DFT results

| compound | space group | system | theory | remark | atomic volume [Å³/atom] | lab value |
|---|---|---|---|---|---|---|
| Ti₄Ge₂SnPb | P2/m, No. 10 | - | r2SCAN | - | 19.6 | - |
| La₄MoSbSe₂ | P2/m, No. 10 | - | SevenNet-l3i5 (machine-learned potential) | - | 30.9 | - |
| TiS₂ | R-3m, No. 166 | - | rVV10 | - | 21.2 | TiS2 (C2/m): volume 39.12 Å³/atom (diffraction) |
| La₂PtCuAl₄ | Amm2, No. 38 | - | PBEsol | - | 20.3 | - |
| CoSb2-type IrN₂ | - | - | r2SCAN | - | 9.3 | - |
| Nb₂Mo₂CN₃ | P3m1, No. 156 | +1.2% uniaxial strain parallel to [0001] | r2SCAN | - | 10.7 | - |
| Pb₃Si₁₃ | R3m, No. 160 | - | PBEsol | - | 23.0 | - |
| TaMoN | P4/nmm | at 6 GPa | BEEF-vdW | - | 12.3 | TaMoN (P4/nmm) at ambient pressure: volume 12.34 Å³/atom (diffraction) |
| Au | Cmcm, No. 63 | - | MACE-MPA-0 (machine-learned potential) | doubtful | 18.1 | Au (Fm-3m): volume 16.88 Å³/atom (293 K, diffraction) |
| Hf₄Mo | R-3m, No. 166 | - | PET-OMat-S (machine-learned potential) | - | 20.7 | - |
| Y2NiGe3 | P6/mmm | -3% biaxial strain in the (11-20) plane | PBEsol | - | 18.3 | - |
| Y₃CoTe | P2₁/m, No. 11 | - | HSE06 | - | 25.9 | - |